Compound	Symmetry	System	Functional	Result	expt.
rhombohedral bismuth	-	(0001) in-plane biaxial strain of -1.5%, no out-of-plane cell relaxation	r²SCAN	near-Fermi-level density of states (DOS, window half-width ≈ 0.2 eV) 0.078 states/eV per atom; energy relative to the unstrained structure 5.180 meV per atom; average in-plane normal stress (+ tensile, − compressive) -1.523 GPa	-
NbW₂MoS₈	Pmm2	(010) plane strained biaxially by +2%	SCAN	near-Fermi-level density of states (DOS, window half-width ≈ 0.4 eV) 0.210 states/eV per atom	-
hexagonal lanthanum(III) bromide	-	(0001) plane strained biaxially by +1.2%	CHGNet 0.3.0 (machine-learned potential)	cell volume per atom 33 Å³/atom	unstrained LaBr3 (P63/m): volume 30.98 Å³/atom (diffraction)
C3Si	P3m1	+2.4% shear strain between [0001] and [1-100]	GGA-PBEsol	energy relative to the unstrained structure 2.929 meV per atom; tangential stress 4.856 GPa	-